Calculated properties

At the r²SCAN level, Ba2InGaO5 (Imma) shows a calculated electronic band gap of 2.1 eV. At the an optimally tuned hybrid with spin-orbit coupling level, MgBAsO4 (Pnma) shows a calculated electronic band gap of 6.8 eV. According to DD-r²SCANH with spin-orbit coupling, double perovskite Ba2ScNbO6 (Fm-3m) has a calculated electronic band gap of 5.0 eV. At the HSE06 level, K3Au3Sb2 (R-3m) shows a calculated electronic band gap of 1.4 eV. Experiment gives In0.5Ga0.5N (alloy, wurtzite, P63mc) a band gap of 1.75 eV (film, 295 K, optical absorption). According to HSE06, InGaN2 (P3m1) has a calculated electronic band gap of 1.4 eV. At the HSE06 level, Rb2ZrS2F2 (C2/m) shows a calculated electronic band gap of 2.7 eV. At the DD-RSH-CAM with spin-orbit coupling level, In4As2Se3 (Imm2) shows a calculated electronic band gap of 1.1 eV. At the HSE06 level, Na4Te3 (R-3m) shows a calculated electronic band gap of 1.4 eV. At the HSE06 level, Cu3AuTiSe4 (P-43m) shows a calculated electronic band gap of 1.9 eV. At the r²SCAN+rVV10 level, sulvanite Cu3NbTe4 (P-43m) shows a calculated electronic band gap of 1.1 eV. According to r²SCAN, Sr4IrPt3P4 (R3) has a calculated electronic band gap of 0.0 eV. In experiments on Cs2NaBiCl6 (Fm-3m), the optical gap is 3.1 eV (powder, diffuse reflectance). At the DD-r²SCANH with spin-orbit coupling level, double perovskite cesium sodium bismuth chloride shows a calculated electronic band gap of 5.2 eV. At the an optimally tuned hybrid with spin-orbit coupling level, monoclinic lanthanum tantalate shows a calculated electronic band gap of 5.5 eV. According to HSE06, Cd2ScSbO6 (R3) has a calculated electronic band gap of 3.6 eV. According to r²SCAN, ZnGa3As4 (P-43m) has a calculated electronic band gap of 0.0 eV. As measured, SrTe (Fm-3m) has a smallest direct gap of 3.6 eV (optical spectroscopy). At the HSE06 level, rock-salt strontium telluride (Fm-3m) shows a calculated electronic band gap of 2.5 eV. At the r²SCAN level, La2B3N3 (Imm2) shows a calculated electronic band gap of 0.0 eV. According to G0W0 with spin-orbit coupling, CaHgCl4 (P4/nbm) has a calculated electronic band gap of 5.0 eV. According to HSE06, Na2C2O4 (sodium oxalate) (I41/amd) has a calculated electronic band gap of 6.2 eV. In experiments on LiInS2 (Pna21), the band gap is 3.6 eV. At the r²SCAN level, LiInS2 (lithium thioindate) (Pmc21) shows a calculated electronic band gap of 2.5 eV. At the HSE06 level, K3Na3(NO2)Br5 (P-1) shows a calculated electronic band gap of 4.5 eV. At the HSE06 level, spinel MgRh2O4 shows a calculated electronic band gap of 3.1 eV. According to DD-r²SCANH with spin-orbit coupling, BiBr3 (C2/m) has a calculated electronic band gap of 3.2 eV. At the HSE06 level, LiHCl2 (Pmn21) shows a calculated electronic band gap of 7.0 eV.